Computed values

trigonal Ag2CdTiO4 (space group P-3m1, No. 164), Ga atom occupying a Ti lattice site (GaTi), 1 in 4 by PBEsol → lattice constant a 3.121 Å, lattice parameter c 12.70 Å, mean dopant–neighbour distance over the 6 closest atoms 2.041 Å, relative change in volume per atom -0.155 %
antiperovskite Sc3AlC (space group Pm-3m) by r²SCAN → lattice constant a 4.510 Å, theoretical density 3.148 g/cm^3, average nearest-neighbor distance 2.442 Å, mean Sc–neighbor distance (2 nearest neighbors) 2.255 Å [lab value: a = 4.48 Å (powder)]